Computed values

Task: estimate the SOGGA result for α-NiMoO₄.
Answer: net spin moment 0.3 μB/atom

Task: estimate the HSE06+D3(BJ) result for VSn₂S₄Se₂ in Cm (spins alternating (001) planes).
Answer: net spin moment 0.0 μB/atom

Task: estimate the AM05 result for Mn₂Fe₃Ni₅ in P4/mmm.
Answer: net spin moment 1.3 μB/atom

Task: estimate the DFT-r2SCAN result for L12 Fe₃Al in Pm3̄m.
Answer: net spin moment 1.8 μB/atom
As measured, Fe3Al (Fm-3m) has a saturation moment per atom of 1.3 μB.

Task: estimate the DFT-HSE06 result for MgMn₂Zn₃S₂Se₄ in Cm (on the lattice of MgZn3Cd2S2Se4).
Answer: net spin moment 0.8 μB/atom

Task: estimate the DFT-r2SCAN result for Ag₂Co₈Ni in C2/m.
Answer: net spin moment 1.4 μB/atom

Q: What does WC give for GdSH in P4/nmm (at 2 GPa)?
A: The net spin moment is 2.3 μB/atom.

Q: What does DFT-HSE06 give for Zn₂V₃MnO₈ in R3̄m?
A: The net spin moment is 0.7 μB/atom.

Task: estimate the r2SCAN+D3(BJ) result for TiHf₂TaO₈ in C222 (remark: not the ground state).
Answer: net spin moment 0.1 μB/atom

Q: What does DFT-PBEsol give for RbV₂S₂O in P4/mmm (on the lattice of CsV2S2O)?
A: The net spin moment is 0.0 μB/atom.

Task: estimate the WC result for CrB-type MnB (+1.6% biaxial strain in the (010) plane).
Answer: net spin moment 0.8 μB/atom
Experimentally, unstrained MnB (Cmcm) has a saturation moment per atom of 0.77 μB (10 K, vibrating-sample magnetometry).

Q: What does DFT (LDA) give for CrGa₂ in P6/mmm (remark: doubtful: it relaxed to a cell whose proportions differ from the given one's by over 8%)?
A: The net spin moment is 0.0 μB/atom.